First-principles data

W4Tc (I4/m) / revTPSS / shear elastic modulus 157 GPa / elastic modulus 407 GPa
MoSe (R-3m) / r2SCAN+rVV10 / V/N 19.3 Å³/atom
δ-YH2 (Fm-3m) / DFT (r2SCAN) / shear elastic modulus 58 GPa / elastic modulus 142 GPa; vs measured: shear modulus 56.6 GPa (polycrystal, resonant ultrasound spectroscopy), Young's modulus 139 GPa (polycrystal, resonant ultrasound spectroscopy)
Cs2Te (Fm-3m) / r2SCAN+rVV10 / shear elastic modulus 4 GPa / elastic modulus 10 GPa
Y3Ni6N (C2/m) / DFT (r2SCAN) (remark: the magnetic order is undecided) / magnetic moment 0.19 Bohr magnetons per atom
MoC (Amm2) / DFT (r2SCAN) / K_0 366 GPa
Cu3ZrO4 (P-1) / DFT (r2SCAN) / volumetric mass density 6.21 g cm⁻³ / energy relative to competing phases 70 meV per atom / cohesive energy of the solid 5.31 eV atom⁻¹ / DOS at the Fermi level 0.11 per eV per atom
Fe4CoNiPd2Al8 (P4/mmm) / PBEsol+DMFT at 600 K with a fixed double counting, paramagnetic / energy gap from paramagnetic DMFT 0.0 eV / mass enhancement m*/m from DFT+DMFT 1.67 / γ per formula unit (DMFT) 41.7 mJ/(mol K²) / largest instantaneous local magnetic moment along one axis from DMFT 1.76 μ_B / maximum persistent local moment μ_loc (one Cartesian component, paramagnetic DMFT) 0.61 μ_B
Y2TiSnO6 (Ima2) / r2SCAN+rVV10 / V/N 13.0 Å³/atom
LiPb3MnTa4S9 (R3m) / r2SCAN+rVV10 / formation energy per atom -1.10 eV atom⁻¹
Sr2Cu2O5(101) (Pbam) / DFT (r2SCAN) (remark: perhaps lowered by a distortion) / specific surface energy 1.09 J m⁻²
Co2NbSi (P63/mmc) / DFT (r2SCAN) / V/N 12.5 Å³/atom
CrTh2N3 (Immm) / DFT (PBEsol) / formation energy per atom -1.49 eV atom⁻¹
stannite Cu2CdSnS4 (I-42m) / r2SCANh / V/N 21.2 Å³/atom
Hf2VN4 (C2/m) / DFT (r2SCAN) / max. atomic moment 0.50 μ_B / magnetisation μ_0M 0.00 T / E(lowest non-FM order) − E(FM) -16 meV per magnetic atom
ScW2N5 (C2/c) / DFT (r2SCAN) / computed E_gap 1.32 eV
MgOs2O6 (Pnn2) / hybrid DFT (HSE06) / max. atomic moment 1.29 μ_B / magnetisation μ_0M 0.00 T
Sr2CaH6 (Pnma) / DFT (r2SCAN) / volumetric mass density 2.97 g cm⁻³ / energy relative to competing phases 9 meV per atom / cohesive energy of the solid 2.84 eV atom⁻¹
AlRh3O6 (R3) / DFT (r2SCAN) / magnetic moment 0.00 Bohr magnetons per atom
Li2Fe3O5 (C2/m) / r2SCAN+U / spin polarisation of the current along its most favourable direction 0.00 % / maximum altermagnetic spin splitting 0.00 eV / mean altermagnetic spin-splitting energy ⟨ΔE⟩ 0.000 eV
WMo2O7 (Cc) / r2SCAN+rVV10 / magnetic moment 0.00 Bohr magnetons per atom
Y2ZrGeTe6 (Pmn21) / r2SCAN+rVV10 / V/N 28.5 Å³/atom
MnGeO2(BO3) (P21/c) / r2SCAN+U / max. atomic moment 3.31 μ_B / magnetisation μ_0M 0.00 T / E(lowest non-FM order) − E(FM) -20 meV per magnetic atom
CaAg2VO4 (P-1), spin-restricted / r2SCAN+U / formation energy per atom -2.03 eV atom⁻¹